DFT results

Q: What does AM05 give for GeSn2N4 (P21/m)?
A: The mean electron mass is 0.11 electron masses.

Task: estimate the PET-MAD-S 1.6+D3(BJ) (machine-learned potential) result for WSSe (Cm) (-0.8% biaxial strain in the (100) plane).
Answer: volume 19.1 Å³ per atom

Task: estimate the r²SCAN result for Ga<sub>2</sub>AlInO<sub>6</sub> (gallium aluminum indium oxide) (R3, #146) (remark: doubtful: it includes the strain energy of another functional's geometry).
Answer: energy of formation -2.32 eV per atom

Task: estimate the PBEsol result for ordered Sn<sub>0.5</sub>Ge<sub>0.25</sub>Si<sub>0.25</sub> (Pmm2, #25) (biaxial ε<sub>∥</sub> = +1.5%, (100) plane).
Answer: density of states within about 0.2 eV of the Fermi level 0.088 states/eV per atom, energy relative to the unstrained cell 4.275 meV/atom and mean in-plane stress, positive in tension 1.612 GPa

Q: What does PBEsol give for Sr<sub>2</sub>ZrTiO<sub>6</sub> (strontium zirconium titanium oxide) (P4/mmm, #123)?
A: The calculated band gap is 1.84 eV.

Q: What does HSE06 give for SnZrO<sub>3</sub> (tin zirconium oxide) (R3m, #160) (biaxial ε<sub>∥</sub> = -1%, (0001) plane)?
A: The calculated smallest direct gap is 3.698 eV.

Q: What does LDA give for CuCl<sub>2</sub> (copper chloride) (Pnnm, #58) (biaxial ε<sub>∥</sub> = -3%, (010) plane)?
A: The density of states within about 0.2 eV of the Fermi level is 0.947 states/eV per atom and the largest spin moment on one atom is 0.000 μB.
Experimentally, unstrained CuCl2 (monoclinic layered, C2/m) has an ordered moment of 0.5 μB (for Cu, 2 K, neutron powder diffraction).

Task: estimate the PBE+U result for NiNa<sub>2</sub>Si<sub>2</sub>O<sub>6</sub> (Fdd2, #43).
Answer: largest spin moment on one atom 1.800 μB

Task: estimate the MACE-MPA-0 (machine-learned potential) result for YSc<sub>2</sub>Ga<sub>2</sub>N<sub>5</sub> (yttrium scandium gallium nitride) (R3m, #160).
Answer: volume 11.4 Å³ per atom

Q: What does PBE+D3(BJ) give for rock-salt BaS (Fm-3m)?
A: The energy of formation is -2.29 eV per atom.
In the lab, BaS (Fm-3m) shows a formation enthalpy of -460 kJ/mol (298 K).

Task: estimate the r²SCAN result for elpasolite BiNaCs<sub>2</sub>F<sub>6</sub>.
Answer: calculated smallest direct gap 5.647 eV

Task: estimate the optB88-vdW result for V<sub>2</sub>Mo<sub>2</sub>S<sub>7</sub>Se (Pm, #6).
Answer: net moment 0.10 μB per atom

Q: What does PBEsol+D3 give for InGa2Al3N6 (P3m1)?
A: The calculated smallest direct gap is 1.166 eV.

Q: What does CHGNet 0.3.0 (machine-learned potential) give for Cd<sub>5</sub>ZnO<sub>6</sub> (cadmium zinc oxide) (P-3m1, #164) ((0001) biaxial strain, ε<sub>∥</sub> = +4.5%, ε<sub>⊥</sub> = 0)?
A: The energy relative to the unstrained cell is 39.83 meV/atom and the mean in-plane stress, positive in tension is 10.45 GPa.

Q: What does PBEsol give for ordered Sn<sub>0.125</sub>Ge<sub>0.875</sub> (Pmm2, #25)?
A: The lowest optical phonon at the zone centre (negative if imaginary) is 54.31 cm⁻¹.

Task: estimate the PBE result for the Ni-Cu-Sn compound Ni<sub>3</sub>Cu<sub>3</sub>Sn<sub>2</sub> (Pm, #6).
Answer: shortest distance from Ni to its first shell of neighbours 2.573 Å and longest distance from Ni to its first shell of neighbours 2.874 Å

Q: What does MACE-MPA-0 (machine-learned potential) give for Zn<sub>5</sub>CdS<sub>5</sub>Se (P3m1, #156)?
A: The bulk modulus is 63 GPa.

Task: estimate the PW91 result for 3C-SiC (F-43m, #216) (under 7.5 GPa).
Answer: volume 10.2 Å³ per atom
Measurements on SiC (F-43m) at ambient pressure find a volume of 10.35 Å³/atom (diffraction).

Q: What does MACE-MPA-0 (machine-learned potential) give for NbTaLiNaO<sub>6</sub> (R3, #146)?
A: The shear modulus (Hill average) is 56.49 GPa, the Young's modulus (Hill average) is 142.2 GPa, the elastic constant C11 is 182.2 GPa, the elastic constant C12 is 49.22 GPa, the elastic constant C13 is 56.72 GPa and the elastic constant C33 is 195.1 GPa.

Task: estimate the r²SCAN result for W<sub>2</sub>Ti<sub>4</sub>CN (P-3m1, #164).
Answer: density of states within about 0.2 eV of the Fermi level 0.812 states/eV per atom

Q: What does PBEsol give for the Fe-Pt-Ni compound Fe<sub>2</sub>PtNi<sub>5</sub> (P4/mmm, #123)?
A: The lattice constant a is 3.574 Å, the lattice constant c is 7.068 Å, the density is 11.04 g/cm³ and the mean distance to the nearest neighbour is 2.478 Å.

Task: estimate the PET-OMat-S (machine-learned potential) result for a two-dimensional crystal of PtS<sub>2</sub> (platinum sulfide).
Answer: lowest optical phonon at the zone centre (negative if imaginary) 286.5 cm⁻¹

Task: estimate the PBE result for cubic perovskite AgMgF3 (Pm-3m) (remark: without LO-TO splitting).
Answer: top optical phonon 486 cm⁻¹

Q: What does PET-OMAD-S (machine-learned potential) give for antifluorite K<sub>2</sub>O (-1.6% uniaxial deformation along [111]) (remark: without LO-TO splitting)?
A: The top optical phonon is 207 cm⁻¹.